DFT results

Within r2SCAN+SOC, infinite-layer LaNiO2 (P = 15 GPa) is found to have a DOS near E_F (about ±0.2 eV) of 0.127 states/eV per atom, a maximum local spin moment of 0.883 Bohr magnetons and a highest atom-resolved orbital moment m_L in absolute value of 0.063 Bohr magnetons. KZnCoH6 (P312) (on the lattice of RbZnCoH6) was studied in HSEsol, where its calculated bandgap equals 3.1 eV. hcp ruthenium (P6_3/mmc) ([11-20] axis strained uniaxially by +1.5%) was studied in LAK, where its calculated bandgap equals 0.0 eV. When unstrained Ru (P63/mmc) is measured, the band gap is 0 eV (a metal, no gap). Within HSE06 hybrid DFT, SrNb2O6 (P-31m) is found to have a calculated bandgap of 5.4 eV. When SrNb2O6 (P21/c) is measured, the band gap is 4.18 eV (powder, UV-vis diffuse reflectance absorption edge). Within DFT-LDA, Sr3Li2Fe2O5Se2 (I4/mmm) is found to have a DOS near E_F (about ±0.4 eV) of 0.313 states/eV per atom, a spin polarisation near the Fermi level of -28.01 % and a maximum local spin moment of 3.024 Bohr magnetons. Within HSE06 hybrid DFT, Cs2SiH6 (Fm-3m) is found to have a calculated direct band gap of 3.800 eV and a direction-averaged hole mass m_h (harmonic mean) of 1.965 m_0. Within r2SCAN+rVV10, Pt3S5Se (R3) (same cell size and shape as Mo3S5Se) is found to have a calculated bandgap of 1.0 eV. Within MACE-MPA-0 (machine-learned potential), CeMgPO (R-3m) (remark: without LO-TO splitting) is found to have a maximum zone-center phonon frequency (no LO-TO splitting) of 339 cm^-1. V (Im-3m) (+2% biaxial strain in the (111) plane) was studied in AM05, where its atomic volume equals 13 A^3/atom. In experiments on unstrained V (Im-3m), the volume is 13.88 Å³/atom (diffraction). Ba2OTe (P4/nmm) was studied in SCAN0, where its absorption edge at α = 10 μm⁻¹ equals 4.427 eV, its reflectance at 589 nm equals 13.41 %, its RI at 589 nm equals 2.155, its absorption index k at 589 nm equals 0.000, its RI at 193 nm equals 2.555 and its absorption index k at 193 nm equals 1.326. Hf2Ni2AlAs (I-42d) was studied in evGW@r2SCAN, where its calculated bandgap equals 1.1 eV. Ca3YPt4 (I4/mmm) was studied in DFT (PBEsol), where its C33 equals 127.5 GPa, its C44 equals 40.65 GPa, its VRH Poisson's ratio equals 0.309, its longitudinal sound velocity v_l (polycrystalline) equals 3.694 km/s, its transverse wave speed c_T in a polycrystalline solid equals 1.943 km/s and its Debye temperature Θ_D from the average sound velocity equals 237.1 K. Hf6AlGaN (P3m1) was studied in DFT (PBEsol), where its frequency of the lowest Γ-point optical mode (negative values denote imaginary frequencies) equals 49.03 cm^-1. Within rVV10, Sb2PTe3 (Cm) ([001] axis strained uniaxially by +0.5%) (remark: doubtful: the cells may differ in a second way, such as a distortion that only some of them made, so their differences needn't come from the stated change) is found to have an E(ε) − E(0) of -0.926 meV per atom and a uniaxial stress (tension positive) of 0.183 GPa. Within DFT (PBEsol), CdTiBr6 (R-3) is found to have a formation enthalpy of -1.2 eV per atom. Within DFT (PBEsol), Ba2BiTaO6 (Pmm2) (remark: doubtful) is found to have a m_e* of 1.13 m_0. Within DFT (PBEsol), molybdenum(III) oxide (Mo2O3) (R-3c) ([11-20] axis strained uniaxially by -2%) is found to have an atomic volume of 10 A^3/atom. Within DFT-LDA, Sn2PtS3Se3 (P3m1) is found to have a direction-averaged hole mass m_h (harmonic mean) of 1.212 m_0. BaTi2GaO6 (Cm) was studied in DFT (PBEsol), where its atomic volume equals 11 A^3/atom. Rb2PbCl4 (C2/m) was studied in r2SCAN meta-GGA, where its calculated density equals 3.804 g/cc, its average nearest-neighbour interatomic distance equals 3.015 angstrom, its unit-cell parameter a equals 13.09 angstrom, its lattice constant b equals 4.360 angstrom, its c-axis lattice parameter equals 8.848 angstrom and its conventional unit-cell parameter β equals 116.0 degrees. Within DFT (PBEsol), ScCr5 (C2/m) is found to have a Debye temperature Θ_D from the average sound velocity of 479.8 K. ScCu2O4 (I4_1/a) (same cell size and shape as GdCu2O4) was studied in HSE06 hybrid DFT, where its calculated bandgap equals 0.0 eV. Fe2Ru9Cu (P4/mmm) was studied in mTASK (remark: doubtful), where its DOS near E_F (about ±0.4 eV) equals 0.887 states/eV per atom, its spin polarisation near the Fermi level equals -8.55 % and its maximum local spin moment equals 2.950 Bohr magnetons. ScRhSnAl4 (P4/mmm) (+0.5% biaxial strain in the (100) plane) was studied in SevenNet-l3i5 (machine-learned potential), where its E(ε) − E(0) equals 0.490 meV per atom and its average in-plane stress (tensile positive) equals 0.832 GPa.